DFT results

Crystal  Space group  System  measured  Theory  Remark  Result
K2HOBr  No. 11  (100) face, slab thickness = 19.0 Å  -  LAK  -  calculated minimum vertical band gap 3.903 eV
NbWS2Se2  C2/m  sheet, 1 layer  -  r2SCAN+SOC  -  calculated energy band gap 0.0 eV
YbGd2In3  No. 164  -  -  HSE03  -  electronic density of states near the Fermi level (within about 0.4 eV) 0.477 states/eV per atom; spin polarisation near the Fermi level 2.21 %; maximum local spin moment 7.219 μ_B
TlCr5Se8  No. 2  point defect Ni_Cr (site 1 of 3), 1 in every 10 substituted  -  PBEsol  -  substitution energy 0.8 eV
double perovskite Ca2MgWO6  -  (010) face, slab thickness = 8.3 Å  -  r²SCAN  -  ionization energy 5.8 eV
MnFe2Co4Pd2  No. 156  point defect Ni_Pd (site 2 of 2), with 12.5% nickel  -  r²SCAN  -  electronic density of states near the Fermi level (within about 0.4 eV) 0.751 states/eV per atom; spin polarisation near the Fermi level -59.71 %; net magnetic moment of the simulation cell (spin only) 70.25 μ_B; maximum local spin moment 3.525 μ_B
Ruddlesden-Popper Sr2TiO4  -  point defect Bi_Sr, 1 in every 10 substituted  Sr2TiO4 (I4/mmm): optical gap 3.46 eV (from a Tauc plot for an indirect gap, at an unstated temperature, by diffuse reflectance, on a powder)  HSE06  doubtful: the k-mesh, or the interpolation on it, may be too coarse  calculated largest gap near EF 3.095 eV; net magnetic moment of the simulation cell (spin only) 0.500 μ_B; maximum local spin moment 0.181 μ_B
MgYAu4Zn2  R-3m  Sc substituting for Y, 1 in 4  -  r²SCAN  -  lattice parameter a 4.499 Å; unit-cell parameter c 24.67 Å; average distance from the dopant site to its 14 nearest neighbors 3.135 Å; ΔV/V (per-atom volumes) -1.714 %
CsFe2Sb2  No. 139  -  -  HISS  doubtful: the cells may differ in a second way, such as a distortion that only some of them made, so their differences needn't come from the stated change  electronic density of states near the Fermi level (within about 0.4 eV) 0.292 states/eV per atom; spin polarisation near the Fermi level -18.44 %; maximum local spin moment 2.935 μ_B
MgAg3Ga3  No. 148  -  -  r²SCAN  -  lattice parameter a 7.705 Å; unit-cell parameter c 15.61 Å; density 6.915 g/cm³; average nearest-neighbour interatomic distance 2.581 Å; minimum interatomic distance 2.553 Å
Hg13Bi2Se9Te6  No. 1  two widely spaced dopants  -  HSE06  doubtful: it includes the strain energy of another functional's geometry  pair association energy (negative favors association) 0.196 eV
Y8GaSe4S3  No. 166  point defect I_Se (site 2 of 2), 1 in every 8 substituted  -  r2SCAN+SOC  doubtful: it includes the strain energy of another functional's geometry  substitution energy 2.4 eV
CsKPH  No. 156  -  -  PBEsol  -  volume per atom 30 Å3/atom
CrPt6Ga  P4/mmm  Zn substituting for Ga, 1 in 4  -  r²SCAN  -  substitution energy 0.2 eV
TaNb3Ni4Pt4  No. 25  -  -  MS-PBEl  doubtful: it includes the strain energy of another functional's geometry  enthalpy of formation -0.5 eV per atom
AuSbS2  P-1  Cd substituting for Sb, 1 in 8  -  r²SCAN  -  calculated largest gap near EF 0.990 eV; calculated HOMO-LUMO energy gap ΔEHL 0.000 eV